Simulation summary

Formula & Space group & Case & Method & Calculated E$_g$^dir [eV] & lab value \\
\hline
Sc$_2$H$_3$P$_3$O$_9$ & P6$_3$/m, #176 & biaxial ε$_∥$ = +1.5%, (0001) plane & PBE & 4.648 & - \\
ordered W$_{0.75}$Mo$_{0.25}$S$_2$ & P$\bar{6}$m2, #187 & at a pressure of 2 GPa & PBEsol & 1.546 & W0.75Mo0.25S2 (alloy, P63/mmc): band gap = 2.27 eV (1 layer, 300 K, scanning tunnelling spectroscopy) \\
rock-salt lead(II) selenide & - & - & GW (G0W0@LDA) & 0.515 & smallest direct gap = 0.29 eV (rocksalt, 300 K, direct) \\
LiNbO2 & P63/mmc & -2% biaxial strain in the (11-20) plane & GW (G0W0@PBE) & 2.249 & - \\
ZnO & P42/mnm & - & LDA & 1.042 & ZnO (P63mc): band gap = 3.37 eV (powder, 10 K, photoluminescence) \\
Sr$_2$SbCl & P3m1, #156 & at the lattice parameters of Ca$_2$SbCl & PBEsol & 1.187 & - \\
ordered Sc$_{0.5}$In$_{0.5}$N & R$\bar{3}$m, #166 & - & r2SCAN & 2.814 & - \\
PbS$_2$O$_5$ & P2$_1$/c, #14 & - & PBE & 3.349 & - \\
ordered In$_{0.5}$Ga$_{0.5}$S & P$\bar{3}$m1, #164 & - & optB88-vdW & 0.632 & - \\
tungsten disulphide (WS$_2$) & - & two-dimensional crystal & HSEsol & 2.381 & - \\
alpha-Si3N4 & P31c & -2% biaxial strain in the (0001) plane & HSE06@PBE & 6.535 & unstrained Si3N4 (P31c): optical gap = 5.6 eV (powder, diffuse reflectance edge) \\
BaCaSn$_2$O$_6$ & P4/mmm, #123 & - & LDA & 1.885 & - \\